Simulation summary

When Lu2O2Se in No. 164 is calculated with HSE06 hybrid DFT, the calculated energy band gap is 3.0 eV.
When Ge2As2Te5 in P-3m1 is calculated with r2SCAN+rVV10, the magnetic moment is 0.0 μB per atom.
When Ac4Te5S in P21/m is calculated with r2SCAN+rVV10, the mass density is 7.23 g/cm³ and the cohesive energy is 5.08 eV per atom.
We ran r2SCAN meta-GGA on Hf2Nb3Ir3 in No. 193 and found that its mass density is 14.12 g/cm³, its cohesive energy is 7.11 eV per atom and its Fermi-level density of states is 1.018 per eV per atom.
When B2SeS in No. 31 is calculated with r2SCAN+rVV10, the ΔE_f is -0.2 eV per atom.
When LuScAs2 in No. 115 is calculated with r2SCAN meta-GGA, the calculated min. direct gap is 1.72 eV.
When Hg2AsCl2 in No. 12 is calculated with DFT (PBE), the mass density is 6.59 g/cm³, the formation energy with respect to competing phases is 26 meV per atom and the cohesive energy is 1.68 eV per atom.
When AgSbBr4 in No. 10 is calculated with HSE06 hybrid DFT, the calculated energy band gap is 1.9 eV.
When SrEu2Cl6 in Immm is calculated with r2SCAN meta-GGA, the ΔE_f is -2.8 eV per atom.
When PuOI (P4/nmm) is measured, the volume is 24.97 Å³/atom (diffraction). When PuOI in No. 129 is calculated with r2SCAN+rVV10, the mean atomic volume is 25 Å3/atom.
We ran r2SCAN meta-GGA on GdMg8Ag in No. 11 and found that its mass density is 3.34 g/cm³, its formation energy with respect to competing phases is 60 meV per atom, its cohesive energy is 2.09 eV per atom and its Fermi-level density of states is 0.40 per eV per atom.
When Cs2LiCeBr6 elpasolite is calculated with r2SCAN+U, the ΔE_f is -2.1 eV per atom.
When B4CO4 in No. 82 is calculated with r2SCAN meta-GGA, the mass density is 3.30 g/cm³ and the cohesive energy is 6.70 eV per atom.
When AgBi2S3Cl in No. 11 is calculated with r2SCAN meta-GGA, the ΔE_f is -0.5 eV per atom.
When PtAs2O6 in No. 162 is calculated with r2SCAN meta-GGA, the mean atomic volume is 11 Å3/atom.
When TaWC2 in No. 194 is calculated with r2SCAN meta-GGA, the mass density is 14.69 g/cm³, the formation energy with respect to competing phases is 228 meV per atom, the cohesive energy is 7.99 eV per atom and the Fermi-level density of states is 0.32 per eV per atom.
When AgZnF4 in No. 14 is calculated with a test of r2SCAN+rVV10's magnetic order (no splitting calculated), the HSE06-calculated average altermagnetic (AM) splitting of opposite-spin bands is 0.000 eV.
We ran r2SCAN meta-GGA on YMn2GeC in No. 63 and found that its maximum local magnetic moment is 2.50 μB, its magnetic polarization J is 0.00 T, its magnitude of the spin polarization at the Fermi level is 0.0 % and its energy gain of the FM state over the most stable alternative spin configuration is -86 meV per magnetic atom.
When CoBeSi in No. 107 is calculated with r2SCAN meta-GGA, the mean atomic volume is 10 Å3/atom.
In the lab, Y2Al3Si2 (C2/m) shows a volume of 19.11 Å³/atom (293 K, diffraction). When Y2Al3Si2 in No. 12 is calculated with DFT (PBE), the mean atomic volume is 19 Å3/atom.
When LiRuIn2 in No. 225 (compare: mixture) is calculated with PBEsol against the same mixture, the E(compound) − E(competing-phase mixture) in PBEsol is 45 meV per atom.
When VAsO4 in No. 109 is calculated with r2SCAN meta-GGA, the mass density is 5.38 g/cm³, the formation energy with respect to competing phases is 72 meV per atom, the cohesive energy is 5.04 eV per atom and the Fermi-level density of states is 0.07 per eV per atom.
We ran r2SCAN meta-GGA on RbKFe4O8 in No. 146 and found that its mean atomic volume is 15 Å3/atom.
We ran a learned potential, which relaxed it where DFT didn't on Ir2BeSi in R-3m and found that its V (MLIP-relaxed) is 11.79 Å3/atom, its ΔE_f (MLIP-only relaxation) is -0.614 eV per atom and its ML-predicted energy above hull at the ML-relaxed geometry is 89 meV per atom.
When Cs10Cu9Br6Cl14 in No. 2 is calculated with r2SCAN meta-GGA (remark: the magnetic order is undecided), the maximum local magnetic moment is 0.31 μB, the magnetic polarization J is 0.00 T and the energy gain of the FM state over the most stable alternative spin configuration is -1 meV per magnetic atom.
When CaCoNi4 in No. 191 is calculated with r2SCAN meta-GGA, the magnetic moment is 0.6 μB per atom.
We ran r2SCAN meta-GGA on Sc2BrCl2 in No. 12 and found that its ΔE_f is -1.9 eV per atom.
When LiCr2F6 in No. 1 is calculated with r2SCAN meta-GGA, the mean atomic volume is 12 Å3/atom.
When KNa2Cu3Te3 in P4/nmm is calculated with r2SCAN+rVV10, the ΔE_f is -0.6 eV per atom.
When Mn2As2O7 in C2/m is calculated with PBEsol+DMFT at 600 K, paramagnetic, the largest instantaneous local magnetic moment along one axis from DMFT is 4.88 μB, the largest long-lived local moment along one axis in paramagnetic DMFT is 4.9 μB and the calculated energy gap of the paramagnetic state from dynamical mean-field theory is 3.3 eV.
We ran r2SCAN meta-GGA on LiMnN in P21/c and found that its magnetic moment is 0.0 μB per atom.
When In3AlAs2P2 in Pmc21 is calculated with r2SCAN+rVV10, the ΔE_f is -0.4 eV per atom.